DFT results

AuZrSrLi in F-43m, No. 216; PET-MAD-S 1.6 (machine-learned potential); average volume per atom: 22.8 Å³ per atom
chalcopyrite ZnSiSb2; PBEsol; average volume per atom: 27.1 Å³ per atom
Sr2SnS4 in P21/m; PET-MAD-S 1.6 (machine-learned potential); average volume per atom: 27.0 Å³ per atom [experimental value: Sr2SnS4 (Ama2): volume = 26.61 Å³/atom (diffraction)]
HgAg2GeSSe3 in Cm, No. 8, (001)-plane biaxial strain: +1%; r2SCAN; average volume per atom: 25.7 Å³ per atom